1. Mo₂NbS₃Se₃ (P3m1): r²SCAN+D3(BJ) heat of formation -0.96 eV/atom
2. Ge₁₃SiSn₂ (P3m1), sheared by +1.8% between the [0001] and [11-20] axes: DFT-r2SCAN average distance from each atom to its closest neighbor 2.470 Å, shortest Si–neighbor distance in the first coordination shell 2.428 Å, maximum first-shell bond length around silicon 2.475 Å
3. Sn3Si3N8 (C2), +1.5% uniaxial strain along [001], other dimensions held: evGW0@r²SCAN calculated bandgap 2.85 eV
4. Co₅Ta (Cmmm), ferromagnetic order: DFT-PBEsol atomic volume 11.2 A^3/atom
5. Mo4Rh8Co3Ir (Cm): DFT-r2SCAN average Ir-site bond length (12 nearest neighbors) 2.692 Å
6. AgAuZn₂ (P4/mmm): DFT-r2SCAN atomic volume 15.6 A^3/atom [measured: AgAuZn2 (Fm-3m): volume = 15.60 Å³/atom (diffraction)]
7. Mo₂Se₂Te₄V (P3m1), +1% isotropic strain within the (0001) plane: r²SCAN+rVV10 net magnetic moment μ 0.12 μB/atom
8. PbCdSe2 (I-42d): GLLB-SC (remark: doubtful) electron effective mass m* 0.52 m0